Formula & Symmetry & Functional & Remark & Result & experiment \\
\hline
Cu$_2$O(SO$_4$) & C2/m, monoclinic & RPBE & - & spin moment of copper 0.53 μ_B & ordered moment = 0.86 μB (monoclinic dolerophanite, for Cu, 1.5 K, neutron powder diffraction) \\
Cu$_3$Mg(OH)$_6$Cl$_2$ & P-3m1, trigonal & HSEsol & - & spin moment of copper 0.75 μ_B & - \\
CuBa$_{2}$TeO$_{6}$ & C2/m, no. 12 & BLYP & it relaxed far from the starting structure & spin moment of copper 0.52 μ_B & - \\
CuV2S4 & Fd-3m & DFT (PBE) & - & spin moment of copper 0.00 μ_B; spin moment of vanadium 1.14 μ_B & - \\
Ba$_2$YCu$_3$O$_7$ & Pmmm, orthorhombic & r2SCAN0 & - & spin moment of copper 0.73 μ_B & - \\
CuHg(SeO$_3$)$_2$ & P2$_1$/c, monoclinic & DFT-LDA & - & spin moment of copper 0.57 μ_B & - \\
BaCuB$_2$O$_5$ & C2, monoclinic & r2SCAN0 & - & spin moment of copper 0.79 μ_B & - \\
trippkeite CuAs$_2$O$_4$ & - & r2SCAN+D4 & - & spin moment of copper 0.69 μ_B & - \\
brown phase BaNd$_2$CuO$_5$ & - & HSEsol & 4f moments left out & spin moment of copper 0.68 μ_B & - \\
CuCd(SeO3)2 & P21/c & HSEsol & - & spin moment of copper 0.74 μ_B & - \\
monoclinic CuF$_2$ & - & vdW-DF2 & - & spin moment of copper 0.64 μ_B & ordered moment = 0.75 μB (monoclinic distorted rutile, for Cu, neutron powder diffraction) \\
chalcanthite (CuSO$_4$·5H$_2$O) & - & r2SCAN0 & - & spin moment of copper 0.84 μ_B & - \\
T′-phase Nd$_2$CuO$_4$ & - & r2SCAN+D3 & 4f moments left out & spin moment of copper 0.48 μ_B & ordered moment = 0.46 μB (for Cu, 80 K, neutron powder diffraction) \\
triclinic CuWO$_4$ & - & RPBE & it relaxed far from the starting structure & spin moment of copper 0.57 μ_B & ordered moment = 0.67 μB (triclinic cuproscheelite, for Cu) \\
Cu$_4$O$_3$ & I4$_1$/amd, tetragonal & PBE0 & - & spin moment of copper 0.71 μ_B & ordered moment = 0.46 μB (for Cu, on Cu²⁺, the only magnetic site, by neutron diffraction, on a natural single crystal) \\
green phase BaEr$_2$CuO$_5$ & - & r2SCAN+D3 & 4f moments left out & spin moment of copper 0.63 μ_B & - \\